K2CuCl4 (space group P4/mmm) by WC (remark: not the ground state) -> net moment 0.14 μB/atom
KCrF3 (space group C2/m, no. 12), (001)-plane biaxial strain: -1.6% by DFT (PBE) -> net moment 0.80 μB/atom
Co3PdFe2 (space group P3m1) by DFT (PBE) -> net moment 1.78 μB/atom
Fe3AlSi (space group Pm-3m, no. 221) by DFT (LDA) -> net moment 0.80 μB/atom
CsK2Mn2F7 (space group I4/mmm, no. 139) by DFT (r2SCAN) -> net moment 0.00 μB/atom
VGa3 (space group Pm-3n, no. 223), under 20 GPa pressure by WC (remark: not the ground state) -> net moment 0.10 μB/atom
Mn3InC (space group Pm-3m, no. 221), in the unit cell of Ti3InC by DFT (PBE) -> net moment 1.93 μB/atom
Sr2Cr2SiO7 (space group P21, no. 4) by DFT (r2SCAN) -> net moment 0.00 μB/atom
MnO2 (space group P42nm, no. 102), -0.5% axial strain in the [110] direction by mBJ -> net moment 0.00 μB/atom
VNbO4 (space group Cmmm, no. 65), -1.2% axial strain in the [100] direction by DFT (PBEsol) -> net moment 0.30 μB/atom
NiAlF5 (space group C2/m), -0.8% biaxial strain in the (001) plane by DFT (r2SCAN) -> net moment 0.00 μB/atom
WMo2ReS8 (space group P3m1), +2% biaxial strain in the (0001) plane by optB88-vdW -> net moment 0.04 μB/atom
Mo2V2S7Te (space group P3m1, no. 156) by r2SCAN+rVV10 -> net moment 0.15 μB/atom
Rb2MnF6 (space group Fm-3m, no. 225) by hybrid DFT (HSE06) -> net moment 0.33 μB/atom
ZnCuSn2O6 (space group Cm, no. 8) by PW91 -> net moment 0.10 μB/atom
NaCrSe2 (space group C2/m, no. 12), under 2 GPa pressure by mBJ (remark: not the ground state) -> net moment 0.00 μB/atom; vs expt.: NaCrSe2 (R-3m) at ambient pressure: saturation moment per atom 0.75 μB (single crystal, in a saturating field, 2 K, SQUID magnetometry)
Fe2Te3 (space group P-31c) by DFT (r2SCAN) -> net moment 0.59 μB/atom
magnetite (Fe3O4) (space group Fd-3m), -1.6% biaxial strain in the (001) plane by DFT (PBE) -> net moment 0.57 μB/atom; vs expt.: unstrained Fe3O4 (magnetite, Fd-3m): saturation moment per atom 0.586 μB (0 K)
CoAl (space group R-3m, no. 166) by DFT (LDA) -> net moment 0.00 μB/atom
MnCoNi2 (space group Pmmm, no. 47), (010)-plane biaxial strain: +1% by DFT (PBEsol) -> net moment 0.00 μB/atom
MnVO4 (space group Pmn21, no. 31) by PBE+U -> net moment 0.67 μB/atom
Ni2CoPd (space group P-6m2, no. 187) by vdW-DF -> net moment 0.83 μB/atom
Mn3GaN (space group Pm-3m), +1.6% biaxial strain in the (001) plane, other dimensions held by DFT (r2SCAN) -> net moment 1.74 μB/atom
AgPdCrF6 (space group P-31c) by DFT (r2SCAN) -> net moment 0.56 μB/atom